| Compound | Space group | System | Method | Remark | Result | lab value |
|---|---|---|---|---|---|---|
| Mg30MnNbO32 | P4/mmm | - | Boltzmann equation in r2SCAN+U | without scattering by spins | lattice thermal conductivity anisotropy κ$_{max}$/κ$_{min}$ at room temperature (r2SCAN+U) 1.04; lattice thermal conductivity along the least conductive direction at room temperature (r2SCAN+U) 19.77 W m-1 K-1; Tr(κ$_{ph}$)/3 at room temperature from the phonon Boltzmann equation at the r2SCAN+U level 20.31 W m-1 K-1 | - |
| BaZnSb$_2$ | Pnma, no. 62 | (001) face | r2SCAN meta-GGA | perhaps lowered by a distortion | γ$_{surf}$ 0.47 J/m^2 | - |
| Mg$_2$SnSiN$_4$ | I$\bar{4}$2m, no. 121 | - | G₀W₀@r2SCAN, with spin-orbit coupling where it matters, at 300 K | - | DOS mass of holes m$_{dh}$ from G0W0 quasiparticle bands 3.98 m₀ | - |
| Zn$_3$Hf$_2$O$_7$ | Cmc2$_1$, no. 36 | temperature: 300 | HSE06 hybrid DFT | - | lattice contribution to the thermal conductivity at room temperature, maximum over all directions (Boltzmann transport, HSE06) 3.62 W m-1 K-1; orientation-averaged phonon thermal conductivity at room temperature excluding phonon-isotope scattering (BTE with the HSE06 hybrid functional) 3.54 W m-1 K-1; 4-phonon scattering normalised by total scattering for heat-transporting modes at room temperature (phonon Boltzmann equation, HSE06 hybrid DFT) 6.6 %; mean free path above which phonons carry half of the heat at room temperature (Boltzmann transport, HSE06) 45.7 nm; κ$_{ph}$(300 K) along a from HSE06 Boltzmann transport calculations 3.59 W m-1 K-1; b-axis lattice thermal conductivity at room temperature (HSE06, phonon BTE) 3.62 W m-1 K-1 | - |
| PbCu$_2$TeSe$_2$ | Cmc2$_1$, no. 36 | - | r2SCAN+rVV10 | - | calculated energy gap 0.00 eV | - |
| CaY$_4$Hg$_2$Te$_2$ | Cmce, no. 64 | (100) face | r2SCAN+rVV10 | - | γ$_{surf}$ 0.65 J/m^2 | - |
| Ge4 Pr1 Rh6 | P-6m2 | - | r2SCAN meta-GGA | - | ρ 10.12 g/cm³; energy above the convex hull of competing phases -40 meV atom⁻¹; density of states at the Fermi level 0.35 per eV per atom | - |
| Au$_2$Sb$_3$ | P6$_3$/mmc, no. 194 | - | r2SCAN+D4 | - | bulk modulus 82 GPa | - |
| Y$_3$O$_4$Br | Cmcm, no. 63 | - | r2SCAN meta-GGA | - | cell volume per atom 17.3 Å³/atom | - |
| LiThIr$_4$ | F$\bar{4}$3m, no. 216 | - | r2SCAN meta-GGA | - | ρ 15.91 g/cm³; energy above the convex hull of competing phases -13 meV atom⁻¹; atomisation energy per atom 6.57 eV per atom; density of states at the Fermi level 1.14 per eV per atom | - |
| SrCa$_2$Y$_6$O$_{12}$ | P$\bar{6}$, no. 174 | - | r2SCAN meta-GGA | - | ρ 4.97 g/cm³; energy above the convex hull of competing phases 61 meV atom⁻¹; atomisation energy per atom 6.69 eV per atom | - |
| K$_3$Ta$_{12}$O$_{31}$ | Pm, no. 6 | - | r2SCAN, for the best-conducting or the mean polarisation | - | interband onset energy (interband ε₂ = 1, best-conducting or average polarisation) 3.62 eV; first plasmon energy E$_p$ (best-conducting or mean polarisation) 0.87 eV | - |
| Zn$_4$TeS$_3$ | R3m, no. 160 | - | HSE06 hybrid DFT | - | calculated minimum direct band gap 1.19 eV | - |
| CaGa10O16 | R3m | - | r2SCAN meta-GGA | - | bulk modulus 179 GPa | - |
| Ga$_4$TiO$_8$ | C2/m, no. 12 | - | r2SCANh | - | cell volume per atom 11.1 Å³/atom | - |
| Mg$_2$Ga$_2$S$_5$ | P$\bar{3}$m1, no. 164 | - | rev-vdW-DF2 | - | ρ 3.17 g/cm³; energy above the convex hull of competing phases 5 meV atom⁻¹ | - |
| V$_4$SiC$_3$ | P6$_3$/mmc, no. 194 | (20$\bar{2}$1) face | r2SCAN meta-GGA | - | γ$_{surf}$ 2.14 J/m^2 | - |
| Mg$_4$HgS$_5$ | R$\bar{3}$m, no. 166 | - | r2SCAN+rVV10 | - | cell volume per atom 18.2 Å³/atom | - |
| half-Heusler VCoGe | - | - | r2SCAN meta-GGA | without LO-TO splitting | highest phonon wavenumber at q = 0 (without LO–TO splitting) 300 1/cm | - |
| BiCuSe | Pmn2$_1$, no. 31 | - | r2SCAN meta-GGA | - | cell volume per atom 22.5 Å³/atom | - |
| alpha-MnAs | P6$_3$/mmc, no. 194 | - | r2SCAN meta-GGA | - | cell volume per atom 17.4 Å³/atom | MnAs (Pnma): volume 16.73 Å³/atom (diffraction) |
| HoPt$_4$ | Imma, no. 74 | - | r2SCAN meta-GGA | - | formation enthalpy -0.87 eV per atom | - |
| Ti$_2$SnSi$_3$ | Pmmn, no. 59 | - | the Boltzmann equation for a metal (r2SCAN, scaled by Ziman's formula, with PBEsol's spin-orbit correction) | - | phonon-limited resistivity at 77 K from the Ziman formula (r2SCAN, including any spin-orbit correction) 3.35 uOhm cm | - |
| Sn$_2$Te$_3$ | Pnma, no. 62 | temperature: 300 | Boltzmann equation in the hybrid HSE06+D3 | without scattering by electrons | average κ$_L$ at room temperature (HSE06, BTE) 0.83 W m-1 K-1; smallest principal value of the lattice thermal conductivity tensor at room temperature (HSE06) 0.368 W m-1 K-1; lattice thermal conductivity anisotropy ratio κ$_{max}$/κ$_{min}$ at room temperature (BTE, HSE06) 4.47 | - |